DFT results

* ε-vanadyl phosphate (Cc, No. 9): r²SCAN total magnetic moment per atom 0.0 μB per atom
* CaNaAsO<sub>4</sub> (Pnma, No. 62): r²SCAN average volume per atom 14 Å³/atom [experiment: volume 14.32 Å³/atom (173 K, diffraction)]
* chalcopyrite copper gallium telluride (I-42d, No. 122), temperature: 300: r²SCAN lattice contribution to the c-axis thermal conductivity at room temperature from Boltzmann transport theory at the r2SCAN level 11.86 W/(m·K) [experiment: thermal conductivity 0.064 W/(cm K) (chalcopyrite)]
* Sn<sub>2</sub>MgO<sub>5</sub> (Cmcm, No. 63): HSE06+D3 calculated E<sub>g</sub> (direct) 3.99 eV, mass density 5.60 g/cm3, decomposition energy (negative if stable) 80 meV per atom
* MgLi<sub>2</sub>H<sub>4</sub> (Pbam, No. 55): Boltzmann equation in r2SCAN+rVV10 relative coherence contribution to the lattice thermal conductivity at room temperature (BTE, r2SCAN) 7.15 %, ratio of κ<sub>L</sub> in the most conductive direction to that in the least conductive at room temperature (Boltzmann transport, r²SCAN) 1.81, lowest directional κ<sub>L</sub> at room temperature (r2SCAN, phonon BTE) 5.23 W/(m·K), mean relative phonon linewidth at room temperature (BTE, r2SCAN) 5.08 %, average lattice thermal conductivity at room temperature (r2SCAN+rVV10) 6.81 W/(m·K)
* Ca2Ni7 (R-3m): r²SCAN K<sub>0</sub> 122 GPa
* IrSb<sub>2</sub> (P2<sub>1</sub>/c, No. 14): r2SCAN+rVV10 K<sub>0</sub> 134 GPa
* Cs2AgZn(SCN)5 (Pmn21): r2SCAN+rVV10 shear modulus μ 7 GPa, E-modulus 18 GPa
* CoAgBa<sub>2</sub>N<sub>2</sub> (Pmmm, No. 47), temperature: 300: HSE (remark: without scattering by spins) lattice contribution to the thermal conductivity at room temperature, maximum over all directions (Boltzmann transport, HSE06) 13.33 W/(m·K), Tr(κ<sub>L</sub>)/3 of the isotope-pure crystal at room temperature from the phonon Boltzmann equation with HSE06 7.32 W/(m·K), κ<sub>ph</sub>(300 K) along a from HSE06 Boltzmann transport calculations 13.33 W/(m·K), lattice thermal conductivity κ<sub>b</sub> at room temperature from HSE06 BTE calculations 5.99 W/(m·K), BTE-predicted c-direction phonon thermal conductivity κ<sub>ph</sub> at room temperature in HSE06 2.58 W/(m·K)
* B2 TiCo (Pm-3m), no spin: r²SCAN mass density 6.90 g/cm3, crystal binding energy relative to isolated atoms 4.95 eV atom⁻¹, total density of states (TDOS) at E<sub>F</sub> 1.413 per eV per atom
* zinc-blende mercury telluride: r²SCAN mass density 7.69 g/cm3, decomposition energy (negative if stable) -197 meV per atom, crystal binding energy relative to isolated atoms 1.56 eV atom⁻¹, total density of states (TDOS) at E<sub>F</sub> 0.01 per eV per atom [experiment: density 8.07 g/cm³ (coloradoite, natural mineral), cohesive energy 1.65 eV per atom]
* Ni<sub>3</sub>Zn<sub>2</sub>O<sub>8</sub> (C2/m, No. 12): r2SCAN+U total magnetic moment per atom 0.0 μB per atom
* Pd<sub>7</sub>Sc<sub>3</sub>Si<sub>4</sub> (C2/m, No. 12): r²SCAN E<sub>f</sub> -0.9 eV atom⁻¹
* In<sub>2</sub>SiSe (I-42d, No. 122): r2SCANh, of the electrons alone, at long wavelengths linear birefringence 0.088, refraction index 3.206
* V3N2 (Pmn21): GGA-PBEsol E<sub>f</sub> -1.1 eV atom⁻¹
* L12 MgAg3 (Pm-3m): r2SCAN with the coupling to phonons r2SCAN Sommerfeld coefficient 3.13 mJ/(mol K²)
* In<sub>2</sub>SbAs (P-4m2, No. 115): r2SCAN+rVV10, harmonic 1D u<sub>rms</sub>(Sb) at 298 K (r2SCAN+rVV10) 0.1109 Å
* Gd2ScNbO7 (Imma): r²SCAN K<sub>0</sub> 177 GPa
* Ta5N6 (P63/mcm), (0001) surface: GGA-PBEsol surface energy 2.5 J m⁻²
* BaErAgS3 (C2/m): r2SCANh (remark: 4f moments left out) total magnetic moment per atom 0.0 μB per atom
* TaCuAg<sub>2</sub>Te<sub>4</sub> (P-42m, No. 111): r2SCAN+rVV10 total magnetic moment per atom 0.0 μB per atom
* Sc<sub>3</sub>Sb<sub>2</sub>Se (P-3m1, No. 164), spin-orbit: if heavy: Eliashberg theory (on r2SCAN's linear response, with PBEsol's spin-orbit correction) r2SCAN superconducting transition temperature from isotropic Eliashberg theory including any spin-orbit correction 0.0 K, T<sub>c</sub> (anisotropic Eliashberg, r2SCAN, any SOC correction included) 0.0 K, r2SCAN electron-phonon coupling constant λ including any spin-orbit correction 0.26, ω<sub>log</sub> (r2SCAN, with any SOC correction) 18.0 meV, Sommerfeld constant from r2SCAN with any spin-orbit coupling correction included 5.97 mJ/(mol K²), electron–phonon coupling constant times mean square phonon energy 104 meV²
* WHoC<sub>2</sub> (001) (Pnma, No. 62): r²SCAN surface energy 2.0 J m⁻²
* Sr3Ru2O9 (P-1): r²SCAN average volume per atom 14 Å³/atom